Simulation summary

Crystal & Space group & System & lab value & Theory & Remark & Result \\
\hline
Nb2SSeTe2 & P3m1, no. 156 & biaxially strained by +1% in the (0001) plane & - & rVV10 & - & N(E) within ~0.4 eV of EF 0.779 states/eV per atom; elastic strain energy 2.324 meV atom⁻¹; average in-plane normal stress (+ tensile, − compressive) 1.413 GPa \\
Al8Fe4U & I4/mmm, no. 139 & - & ordered moment 1.08 μB (for Fe, the antiferromagnetic component of a canted Fe moment, at 4.2 K, by neutron diffraction, on a single crystal) & DFT-PBEsol & - & N(E) within ~0.4 eV of EF 0.967 states/eV per atom; spin polarization P close to the Fermi level 20.82 %; max. atomic spin moment ms 1.288 μ_B \\
Sc6As4TeS & C2/m & - & - & HSEsol & - & N(E) within ~0.4 eV of EF 0.282 states/eV per atom \\
HfNb3O8 & Pmmm, no. 47 & +2% uniaxial strain parallel to [100] & - & LAK & - & N(E) within ~0.4 eV of EF 0.466 states/eV per atom \\
Sn2Cd2MgSe5 & R3m, no. 160 & R3m site ordering, fraction of unlike pairs = 20% & - & DFT-r2SCAN & - & N(E) within ~0.4 eV of EF 0.046 states/eV per atom \\
TaNiPt & C2/m & - & - & TM & doubtful: the average over energy may be far from the value at the Fermi level itself, and can even change the other way & N(E) within ~0.4 eV of EF 0.463 states/eV per atom \\
Pb7HgSe7Te & P3m1 & - & - & DFT-r2SCAN & - & N(E) within ~0.4 eV of EF 0.084 states/eV per atom \\
InGaSe2 & Imma & - & - & HISS & - & N(E) within ~0.4 eV of EF 0.278 states/eV per atom \\